Calculated properties

formula & symmetry & case & experimental value & method & remark & result \\
\hline
Li2 Nb1 O6 Ta1 & P4/mmm & - & - & PBEsol & - & ρ 5.257 g/cm^3; average nearest-neighbor distance ⟨d$_{NN}$⟩ 2.115 Å; lattice parameter a 3.928 Å; c-axis length 7.855 Å; mean distance between the lithium site and the 12 closest atoms 2.778 Å \\
anti-CdI2-type W$_2$C & - & - & density 17.2 g/cm³ (Mo2C type, pycnometer), a = 2.98, c = 4.71 Å (Cd(OH)2 type, electron diffraction) & PBEsol & - & ρ 17.04 g/cm^3; average nearest-neighbor distance ⟨d$_{NN}$⟩ 2.113 Å; lattice parameter a 3.032 Å; c-axis length 4.649 Å; shortest W–X distance (X any atom) 2.113 Å \\
fluorite TiO$_2$ & - & - & TiO2 (rutile, P42/mnm): density 4.1 g/cm³ (powder) & PBEsol & - & ρ 4.849 g/cm^3; average nearest-neighbor distance ⟨d$_{NN}$⟩ 2.071 Å; lattice parameter a 4.783 Å; shortest Ti–X distance (X any atom) 2.071 Å \\
Co2 Ir1 Si4 Ti1 & Pm & - & - & PBEsol & - & ρ 7.925 g/cm^3; average nearest-neighbor distance ⟨d$_{NN}$⟩ 2.397 Å; lattice parameter a 5.122 Å; unit cell dimension b 3.681 Å; c-axis length 5.685 Å; conventional unit-cell parameter β 113.2 deg \\
zinc-blende HfC & F$\bar{4}$3m & - & HfC (NaCl type, Fm-3m): density 12.67 g/cm³ (X-ray density) & PBEsol & - & ρ 10.15 g/cm^3; average nearest-neighbor distance ⟨d$_{NN}$⟩ 2.163 Å; lattice parameter a 4.995 Å; mean distance between the hafnium site and the 4 closest atoms 2.163 Å \\
NaDyPd6O8 & Pm-3 & - & - & PBEsol & - & ρ 8.443 g/cm^3; average nearest-neighbor distance ⟨d$_{NN}$⟩ 2.081 Å; lattice parameter a 5.721 Å; mean distance between the dysprosium site and the 8 closest atoms 2.400 Å \\
B2 N3 Sb1 & P3m1 & - & - & rev-vdW-DF2 & - & ρ 4.610 g/cm^3; average nearest-neighbor distance ⟨d$_{NN}$⟩ 1.769 Å; lattice parameter a 2.735 Å; c-axis length 20.61 Å; first-shell ⟨d⟩ at the Sb site 2.203 Å \\
Al3 Cu1 Ir1 Pt1 & Pmmm & - & - & PBEsol & - & ρ 9.167 g/cm^3; average nearest-neighbor distance ⟨d$_{NN}$⟩ 2.465 Å; lattice parameter a 2.818 Å; unit cell dimension b 4.175 Å; c-axis length 8.187 Å; mean distance between the iridium site and the 8 closest atoms 2.539 Å \\
CuAu-ordered In$_{0.5}$Ga$_{0.5}$Sb & P$\bar{4}$m2 & - & - & r2SCAN & - & ρ 5.551 g/cm^3; average nearest-neighbor distance ⟨d$_{NN}$⟩ 2.720 Å; lattice parameter a 4.485 Å; c-axis length 6.366 Å; shortest Ga–X distance (X any atom) 2.688 Å \\
Hg2 O7 Re2 & Fd$\bar{3}$m & - & - & PBEsol & - & ρ 10.56 g/cm^3; average nearest-neighbor distance ⟨d$_{NN}$⟩ 2.019 Å; lattice parameter a 10.37 Å; mean distance between the mercury site and the 2 closest atoms 2.245 Å \\
Zn2SnHfO6 & R3 & - & - & PBE & - & ρ 7.371 g/cm^3; average nearest-neighbor distance ⟨d$_{NN}$⟩ 2.018 Å; lattice parameter a 5.333 Å; c-axis length 14.38 Å; mean distance between the hafnium site and the 6 closest atoms 2.108 Å \\
Ga2 N7 Sc5 & C2/m & - & - & PBEsol & - & ρ 5.100 g/cm^3; average nearest-neighbor distance ⟨d$_{NN}$⟩ 2.180 Å; lattice parameter a 10.29 Å; unit cell dimension b 3.120 Å; c-axis length 9.443 Å; conventional unit-cell parameter β 96.67 deg \\
Mn2 N1 Zn2 & Cmmm & - & - & PBEsol & not the ground state & ρ 7.558 g/cm^3; average nearest-neighbor distance ⟨d$_{NN}$⟩ 1.990 Å; lattice parameter a 5.261 Å; unit cell dimension b 7.848 Å; c-axis length 2.710 Å; first-shell ⟨d⟩ at the Zn site 2.166 Å \\
Co1 Ge1 Ru1 Si1 & Pmn2$_1$ & - & - & PBEsol & - & ρ 8.286 g/cm^3; average nearest-neighbor distance ⟨d$_{NN}$⟩ 2.357 Å; lattice parameter a 2.984 Å; unit cell dimension b 5.638 Å; c-axis length 6.212 Å; mean distance between the ruthenium site and the 10 closest atoms 2.608 Å \\
W & Im-3m & - & density 19.3 g/cm³ (bulk), a = 3.157 Å (bcc (A2)) & PBEsol & - & ρ 19.39 g/cm^3; average nearest-neighbor distance ⟨d$_{NN}$⟩ 2.735 Å; lattice parameter a 3.158 Å; mean distance between the tungsten site and the 8 closest atoms 2.735 Å \\
ScGe2TaO6 & Pmm2 & - & - & PBEsol & - & ρ 5.922 g/cm^3; average nearest-neighbor distance ⟨d$_{NN}$⟩ 1.943 Å; lattice parameter a 3.853 Å; unit cell dimension b 7.883 Å; c-axis length 4.313 Å; mean distance between the germanium site and the 6 closest atoms 2.405 Å \\
C1 In1 Mg1 Ti1 & P$\bar{6}$m2 & - & - & r2SCAN & - & ρ 5.085 g/cm^3; average nearest-neighbor distance ⟨d$_{NN}$⟩ 2.386 Å; lattice parameter a 3.218 Å; c-axis length 14.49 Å; mean distance between the titanium site and the 3 closest atoms 2.070 Å \\
AuCrO2 & R-3m & - & - & r2SCAN & not the ground state & ρ 9.671 g/cm^3; average nearest-neighbor distance ⟨d$_{NN}$⟩ 2.019 Å; lattice parameter a 3.017 Å; c-axis length 18.35 Å; mean distance between the gold site and the 2 closest atoms 2.077 Å \\
A15 Nb$_3$Rh & - & +3% uniaxial deformation along [110] & - & PBE & - & ρ 9.132 g/cm^3; average nearest-neighbor distance ⟨d$_{NN}$⟩ 2.654 Å; shortest Nb–neighbor distance in the first coordination shell 2.569 Å; maximum first-shell Nb–neighbour separation r$_{max}$ 3.221 Å; ⟨ε$_⊥$⟩ -0.965 % \\
Ca1 O6 Sr1 Ti1 Zr1 & P4$_2$/m & - & - & PBE & - & ρ 4.704 g/cm^3; average nearest-neighbor distance ⟨d$_{NN}$⟩ 2.100 Å; lattice parameter a 5.618 Å; c-axis length 8.113 Å \\
Ge2 Hf1 Nb1 O8 & Pmm2 & - & - & PBE+D3(BJ) & - & ρ 7.083 g/cm^3; average nearest-neighbor distance ⟨d$_{NN}$⟩ 1.945 Å; lattice parameter a 3.431 Å; unit cell dimension b 3.501 Å; c-axis length 10.63 Å; mean distance between the niobium site and the 4 closest atoms 1.943 Å \\
HfMo2 & Fd-3m & - & a = 7.555 Å (η, MgCu2 type); HfMo2 (phase not stated): density 11.5 g/cm³ (approximate) & PBE & - & ρ 11.34 g/cm^3; average nearest-neighbor distance ⟨d$_{NN}$⟩ 2.831 Å; lattice parameter a 7.571 Å; mean distance between the molybdenum site and the 6 closest atoms 2.677 Å \\
Ge2 Mn3 Ni3 & Amm2 & - & - & PBE & - & ρ 8.434 g/cm^3; average nearest-neighbor distance ⟨d$_{NN}$⟩ 2.509 Å; lattice parameter a 4.119 Å; unit cell dimension b 5.165 Å; c-axis length 8.999 Å; mean distance between the nickel site and the 12 closest atoms 2.567 Å \\
ordered Ga$_{0.75}$Al$_{0.25}$N & Cmmm & - & - & PBE & - & ρ 6.433 g/cm^3; average nearest-neighbor distance ⟨d$_{NN}$⟩ 2.096 Å; lattice parameter a 5.975 Å; unit cell dimension b 8.452 Å; c-axis length 2.987 Å; mean distance between the gallium site and the 6 closest atoms 2.124 Å \\
O3 Pb1 Sn1 & Pca2$_1$ & - & O3 Pb1 Sn1 (phase not stated): density 8.1 g/cm³ & PBEsol & - & ρ 8.400 g/cm^3; average nearest-neighbor distance ⟨d$_{NN}$⟩ 2.092 Å; lattice parameter a 5.232 Å; unit cell dimension b 10.55 Å; c-axis length 5.356 Å; mean distance between the lead site and the 5 closest atoms 2.545 Å \\
Au2 In1 Sb1 & P4/mmm & - & - & PBEsol & - & ρ 12.56 g/cm^3; average nearest-neighbor distance ⟨d$_{NN}$⟩ 3.008 Å; lattice parameter a 5.052 Å; c-axis length 3.266 Å; mean distance between the gold site and the 12 closest atoms 3.145 Å \\
pyrolusite (MnO$_2$) & - & - & density 5 g/cm³ (pyrolusite, specific gravity), a = 4.4, c = 2.874 Å (pyrolusite) & PBE+D3(BJ) & not the ground state & ρ 5.111 g/cm^3; average nearest-neighbor distance ⟨d$_{NN}$⟩ 1.886 Å; lattice parameter a 4.434 Å; c-axis length 2.873 Å; shortest Mn–X distance (X any atom) 1.886 Å \\
lanarkite (Pb$_2$SO$_5$) & - & - & density 6.92 g/cm³ (lanarkite, given as specific gravity), a = 13.746, b = 5.696, c = 7.066 Å (on the paper's own axes) & r2SCAN & - & ρ 6.949 g/cm^3; average nearest-neighbor distance ⟨d$_{NN}$⟩ 1.791 Å; lattice parameter a 13.81 Å; unit cell dimension b 5.703 Å; c-axis length 7.078 Å; conventional unit-cell parameter β 115.5 deg \\
O4 Si1 Zr1 & R$\bar{3}$m & - & O4 Si1 Zr1 (α, I41/amd): density 4.7 g/cm³ & PBEsol & - & ρ 5.417 g/cm^3; average nearest-neighbor distance ⟨d$_{NN}$⟩ 1.952 Å; lattice parameter a 3.537 Å; c-axis length 15.56 Å; mean distance between the silicon site and the 8 closest atoms 2.020 Å \\
Al1 Li1 Y2 & Fm$\bar{3}$m & - & - & PBEsol & - & ρ 3.732 g/cm^3; average nearest-neighbor distance ⟨d$_{NN}$⟩ 3.128 Å; lattice parameter a 7.223 Å; mean distance between the yttrium site and the 8 closest atoms 3.128 Å \\
Sr2Pd2Mg & C2/c & - & - & r2SCAN & - & ρ 5.313 g/cm^3; average nearest-neighbor distance ⟨d$_{NN}$⟩ 2.915 Å; lattice parameter a 10.52 Å; unit cell dimension b 6.094 Å; c-axis length 8.258 Å; conventional unit-cell parameter β 103.1 deg \\
Mg1 O6 Sn2 Zn1 & R3 & - & - & PBE & - & ρ 5.951 g/cm^3; average nearest-neighbor distance ⟨d$_{NN}$⟩ 2.056 Å; lattice parameter a 5.347 Å; c-axis length 14.30 Å; mean distance between the magnesium site and the 6 closest atoms 2.148 Å \\